First-principles data

## YMo4Cu3O12 (Im-3)
DFT-PBEsol results
softest optical mode frequency at q = 0 (negative if unstable): 29.65 cm-1

## wurtzite AlSb (P6_3mc)
DFT-r2SCAN results
incompressibility: 56 GPa
observed: AlSb (zincblende, F-43m): bulk modulus = 58.2 GPa

## TiIr4Cu (F-43m)
MACE-MPA-0 (machine-learned potential) results
remark: without LO-TO splitting
highest phonon wavenumber at q = 0 (without LO–TO splitting): 269 cm-1

## SbSe2 (C2/m), +2% biaxial strain in the (001) plane
r²SCAN+D3(BJ) results
calculated lowest direct band-gap energy E_dir: 1.061 eV

## Fe3B (Pnma), +2% biaxial strain in the (010) plane
DFT-HSE06 results
electronic density of states near the Fermi level (within about 0.4 eV): 0.286 states/eV per atom
spin polarization near the Fermi level: -28.43 %
max. atomic spin moment ms: 2.969 μ_B

## sellaite (MgF2), +3% biaxial strain in the (110) plane
CHGNet 0.3.0 (machine-learned potential) results
V/N: 12 Å³/atom
observed: unstrained MgF2 (P42/mnm): volume = 10.73 Å³/atom (diffraction)

## RuO2 (P42/mnm)
TPSS results
calculated band gap Eg: 0.0 eV
observed: band gap = 0 eV (rutile, metallic, no gap)

## Ba2LaRhO6 (C2/m)
PBEsol+DMFT results
calculated band gap Eg: 0.0 eV

## Ca2HfTiO6 (I4/m), at 3 GPa
DFT-PBEsol results
V/N: 12 Å³/atom

## ZrS3 (Cmcm), +1.5% uniaxial strain along [001]
SevenNet-l3i5+D3(BJ) (machine-learned potential) results
V/N: 21 Å³/atom

## FeAs (I4_1md)
DFT-r2SCAN results
magnetic moment: 1.2 μB/atom

## Sr3ZrTi2O9 (Cmmm), at 6 GPa
rigid-ion Morse (force field) results
V/N: 12 Å³/atom

## PdO2F5 (P1), +1.2% uniaxial strain along [001]
r²SCAN+D3(BJ) results
distance from fluorine to the furthest atom in its first coordination sphere: 2.116 Å
avg. transverse strain εT: -0.461 %

## PuPt3 (P4/mmm)
DFT-PBEsol results
remark: not the ground state
ΔEf: -0.7 eV/atom
observed: PuPt3 (Pm-3m): formation enthalpy = -219 kJ/mol (298 K, Knudsen effusion mass spectrometry)

## Na2IrF6 (P-31m), -0.5% biaxial strain in the (0001) plane
DFT-r2SCAN results
max. atomic spin moment ms: 0.605 μ_B

## Sn4P5 (C2/m)
DFT-HSE06 results
calculated band gap Eg: 0.0 eV

## LaCuGe (P-6m2), +0.75% biaxial strain in the (0001) plane
vdW-DF3-opt1 results
remark: without LO-TO splitting
highest phonon wavenumber at q = 0 (without LO–TO splitting): 215 cm-1

## TaWS2Se2 (Pm)
DFT (LDA) results
remark: doubtful: it includes the strain energy of another functional's geometry
ΔEf: -0.9 eV/atom

## SrWO4 (I4_1/amd)
DFT-PBEsol results
single-crystal elastic constant C33: 145.3 GPa
single-crystal elastic constant C44: 20.71 GPa
Voigt-Reuss-Hill Poisson ratio ν_VRH: 0.351
longitudinal sound velocity vl (polycrystalline): 4.181 km/s
isotropic aggregate VS: 2.003 km/s
elastic-constant Debye temperature TD: 261.9 K

## Ca2Pd3AgSn4 (P-4m2)
DFT-r2SCAN results
remark: doubtful: the k-mesh, or the interpolation on it, may be too coarse
electronic density of states near the Fermi level (within about 0.2 eV): 0.420 states/eV per atom

## V6RhGa (Pm-3), -0.75% biaxial strain in the (110) plane
DFT-r2SCAN results
mass density: 7.466 g/cm3
average nearest-neighbor distance: 2.419 Å
min. Ga–1NN distance: 2.647 Å
distance from gallium to the furthest atom in its first coordination sphere: 2.670 Å
εzz (z normal to the (110) plane): 0.673 %

## Mg4CdS3Se2 (R3m)
DFT-r2SCAN results
mass density: 4.006 g/cm3
average nearest-neighbor distance: 2.654 Å
lattice constant a: 3.785 Å
c-axis length: 46.48 Å
mean distance between the magnesium site and the 6 closest atoms: 2.660 Å

## PuZn2 (Fd-3m)
DFT-PBEsol results
magnetic moment: 1.8 μB/atom

## Ti2IrPtCu2Al2 (P-4m2)
DFT-HSE06 results
calculated band gap Eg: 0.0 eV